We ran SCAN on Nb4Ru5Al [P4/mmm] (on the lattice of Mo4Ru5Al) and found that its DOS near EF (about ±0.2 eV) is 1.012 states/eV per atom.
When Ba2LaCoO6 [Fm-3m, cubic] (under biaxial strain of +2% in the (001) plane) is calculated with r²SCAN, the DOS near EF (about ±0.2 eV) is 0.557 states/eV per atom, the spin polarization ratio near the Fermi energy is -99.98 %, the highest spin magnetic moment among all atomic sites is 1.497 Bohr magnetons and the ⟨σ∥⟩ (tension positive) is 5.324 GPa.
When cubic BaPbO3 [Pm-3m] is calculated with OFR2, the DOS near EF (about ±0.2 eV) is 0.299 states/eV per atom.
When Pb3HgTe4 [P4/mmm, tetragonal] is calculated with BLYP, the DOS near EF (about ±0.2 eV) is 0.454 states/eV per atom.
When CaSn2 [R-3m] is calculated with MN15-L, the DOS near EF (about ±0.2 eV) is 0.222 states/eV per atom and the mean magnitude of the group velocity on the Fermi surface is 4.577 10⁵ m/s.
We ran HSE06 on indium(I) sulfide (In2S) [Fmm2, orthorhombic] and found that its DOS near EF (about ±0.2 eV) is 0.191 states/eV per atom and its mean magnitude of the group velocity on the Fermi surface is 7.724 10⁵ m/s.
When TiMoReS6 [P3m1, trigonal] (under 4 GPa) is calculated with HSE06, the DOS near EF (about ±0.2 eV) is 0.203 states/eV per atom, the spin polarization ratio near the Fermi energy is 76.63 % and the highest spin magnetic moment among all atomic sites is 0.626 Bohr magnetons.
When Co5Al4 [I4/mmm, tetragonal] is calculated with rSCAN, the DOS near EF (about ±0.2 eV) is 0.446 states/eV per atom, the spin polarization ratio near the Fermi energy is -28.49 % and the highest spin magnetic moment among all atomic sites is 1.506 Bohr magnetons.
We ran r²SCAN+rVV10 on ZrPt2 [Immm, orthorhombic] and found that its DOS near EF (about ±0.2 eV) is 0.512 states/eV per atom and its mean magnitude of the group velocity on the Fermi surface is 4.091 10⁵ m/s.
We ran HISS on Mo4Cu3 [Fmmm, orthorhombic] (+3.6% uniaxial deformation along [001]) and found that its DOS near EF (about ±0.2 eV) is 0.562 states/eV per atom.
We ran PBEsol on V5MoRu4 [P4/mmm] and found that its DOS near EF (about ±0.2 eV) is 1.191 states/eV per atom, its modulus of rigidity (Hill average) is 105.1 GPa, its VRH-averaged elastic modulus E is 278.9 GPa, its stiffness matrix element C11 is 409.8 GPa, its stiffness matrix element C12 is 196.0 GPa and its stiffness matrix element C13 is 198.1 GPa.
When RhPt5 [P4/mmm, tetragonal] (under biaxial strain of +4.5% in the (001) plane) is calculated with r²SCAN, the DOS near EF (about ±0.2 eV) is 1.751 states/eV per atom and the ⟨σ∥⟩ (tension positive) is 7.439 GPa.
We ran HSE06 on Co2Pt3Ni3 [Pm, monoclinic] and found that its DOS near EF (about ±0.2 eV) is 0.306 states/eV per atom, its spin polarization ratio near the Fermi energy is -22.54 % and its highest spin magnetic moment among all atomic sites is 2.407 Bohr magnetons.
We ran vdW-DF-C09 on Zr4VC3N2 [R-3m, rhombohedral] and found that its DOS near EF (about ±0.2 eV) is 0.267 states/eV per atom.
When IrCo5Ag2 [Amm2] (+0.5% uniaxial strain along [001]) is calculated with PBEsol, the DOS near EF (about ±0.2 eV) is 1.180 states/eV per atom, the spin polarization ratio near the Fermi energy is -65.77 %, the highest spin magnetic moment among all atomic sites is 1.856 Bohr magnetons, the energy difference ΔE with respect to the unstrained lattice is 0.168 meV atom⁻¹ and the uniaxial normal stress (compression negative) is 0.679 GPa.
We ran r²SCAN+rVV10 on Mn5Ta [P-62m, hexagonal] and found that its DOS near EF (about ±0.2 eV) is 0.591 states/eV per atom, its spin polarization ratio near the Fermi energy is 7.58 % and its highest spin magnetic moment among all atomic sites is 3.740 Bohr magnetons.
When Lu2Mo2C3 [C2/m, monoclinic] (under biaxial strain of -1.5% in the (001) plane) is calculated with SCAN, the DOS near EF (about ±0.2 eV) is 0.287 states/eV per atom.
We ran OFR2 on chromium diboride (CrB2) [R-3m, rhombohedral] and found that its DOS near EF (about ±0.2 eV) is 0.396 states/eV per atom.
We ran v2-sregTM on Nb6InSn [Pm-3, cubic] and found that its DOS near EF (about ±0.2 eV) is 1.510 states/eV per atom.
When LaPtGe [P63/mmc, hexagonal] is calculated with PBEsol, the DOS near EF (about ±0.2 eV) is 0.962 states/eV per atom.
When Al4Se3S2 [C2/m, monoclinic] (constrained to the In4Se3S2 lattice) is calculated with TM, the DOS near EF (about ±0.2 eV) is 0.286 states/eV per atom.
When PdAu5Ni4 [Cmmm, orthorhombic] is calculated with HSEsol, the DOS near EF (about ±0.2 eV) is 0.226 states/eV per atom, the spin polarization ratio near the Fermi energy is -14.33 % and the highest spin magnetic moment among all atomic sites is 1.013 Bohr magnetons.
We ran LDA on manganese dioxide (MnO2) [Pnnm, orthorhombic] (under biaxial strain of +1.5% in the (001) plane) and found that its DOS near EF (about ±0.2 eV) is 0.271 states/eV per atom and its highest spin magnetic moment among all atomic sites is 2.579 Bohr magnetons. In experiments on unstrained MnO2 (P42/mnm), the ordered moment is 2.34 μB (for Mn).
We ran rVV10 on V2ReS3Se3 [Cm, monoclinic] (constrained to the Mo2ReS3Se3 lattice) and found that its DOS near EF (about ±0.2 eV) is 0.275 states/eV per atom, its spin polarization ratio near the Fermi energy is -44.51 % and its highest spin magnetic moment among all atomic sites is 0.522 Bohr magnetons.
When Ta5Nb2 [I4/mmm, tetragonal] is calculated with rMS-RPBEl, the DOS near EF (about ±0.2 eV) is 1.371 states/eV per atom.
We ran r²SCAN on MgAuBi [P63/mmc, hexagonal] and found that its DOS near EF (about ±0.2 eV) is 0.429 states/eV per atom.
When NbMo2S3Se3 [P3m1] is calculated with rev-vdW-DF2, the DOS near EF (about ±0.2 eV) is 0.316 states/eV per atom.
We ran r²SCAN on TiMo3 [Fm-3m, cubic] (under biaxial strain of +2% in the (111) plane) and found that its DOS near EF (about ±0.2 eV) is 0.789 states/eV per atom, its mean magnitude of the group velocity on the Fermi surface is 5.622 10⁵ m/s, its energy difference ΔE with respect to the unstrained lattice is 9.578 meV atom⁻¹ and its ⟨σ∥⟩ (tension positive) is 5.372 GPa.
When ZrRh6Al [P4/mmm, tetragonal] (under biaxial strain of -1% in the (001) plane) is calculated with mBEEF, the DOS near EF (about ±0.2 eV) is 0.718 states/eV per atom.
We ran SCAN on titanium monocarbide (TiC) [P-6m2, hexagonal] (constrained to the MoC lattice) and found that its DOS near EF (about ±0.2 eV) is 0.172 states/eV per atom.
When Y3Sc3C2 [C2] is calculated with rev-vdW-DF2 (remark: doubtful: the average over energy may be far from the value at the Fermi level itself, and can even change the other way), the DOS near EF (about ±0.2 eV) is 1.199 states/eV per atom.
We ran WC on Ni2AgAl4 [R3m] and found that its DOS near EF (about ±0.2 eV) is 0.442 states/eV per atom.